DFT results

AM05 run on Sc3NiCu2 (space group P4/mmm) (remark: doubtful: it includes the strain energy of another functional's geometry) finished: formation energy = -0.3 eV/atom
TM run on Zr2Pd (space group Fmmm) finished: density of states within about 0.4 eV of the Fermi level = 0.715 states/eV per atom
PET-MAD-S 1.6 (machine-learned potential) run on SrHgSn (space group P6_3mc), -1% strain applied along the [0001] axis finished: lowest optical phonon at the zone centre (negative if imaginary) = 54.31 cm⁻¹
r2SCAN+D3(BJ)-ATM run on RbCdInCl6 (space group P312) finished: lowest optical phonon at the zone centre (negative if imaginary) = 47.55 cm⁻¹, mean electronic relative permittivity = 2.673, long-wavelength refractive index (mean over directions) = 1.635, birefringence (extraordinary less ordinary index) = -0.101
r2SCAN run on Pb6S2TeSe3 (space group Amm2) finished: mean electron effective mass = 0.25 m_e
revM06 run on GaAl2N3 (space group Imm2), at 3 GPa finished: calculated smallest direct gap = 6.451 eV; vs expt.: GaAl2N3 (alloy, P63mc): band gap 4.87 eV (film, optical transmittance and reflectance)
HSE06 run on Bi4Se3O4 (space group Amm2), -3.6% (010) biaxial strain finished: calculated band gap = 0.9 eV
SevenNet-l3i5 (machine-learned potential) run on Na2H6GeO6 (space group R-3) (remark: doubtful: it relaxed to a cell whose proportions differ from the given one's by over 8%) finished: shear modulus (Hill average) = 11.40 GPa, Young's modulus (Hill average) = 30.22 GPa, elastic constant C11 = 64.02 GPa, elastic constant C12 = 20.04 GPa, elastic constant C13 = 30.40 GPa, elastic constant C33 = 25.76 GPa
PET-OMat-S (machine-learned potential) run on Ga2Al3As4Sb (space group R3m) finished: volume = 25 Å³/atom
PET-MAD-S 1.6 (machine-learned potential) run on Ti3MoIr2 (space group Cmmm) (remark: without LO-TO splitting) finished: highest zone-center phonon frequency = 288 cm-1
HSE06 run on Ca2SnSe2S2 (space group Pbam) finished: volume = 25 Å³/atom
PBEsol run on ScHf3Nb2 (space group P-62m) (remark: doubtful: the cell is unstable against strain in DFT) finished: elastic constant C11 = 14.95 GPa, elastic constant C12 = 235.3 GPa, elastic constant C13 = 93.10 GPa, elastic constant C33 = 193.3 GPa, elastic constant C44 = 19.75 GPa
CHGNet 0.3.0+D3(BJ) (machine-learned potential) run on KCe2FeO6 (space group R-3) finished: bulk modulus = 63 GPa
r2SCAN run on RbTl2NbSe4 (space group I-42m), at 1 GPa finished: volume = 31 Å³/atom
r2SCAN run on CuAgIn2S2Se2 (space group P1) finished: calculated smallest direct gap = 0.309 eV
r2SCAN run on Nb4Ni4SiGe3 (space group I4mm), +1.5% strain applied along the [110] axis finished: lowest optical phonon at the zone centre (negative if imaginary) = 105.6 cm⁻¹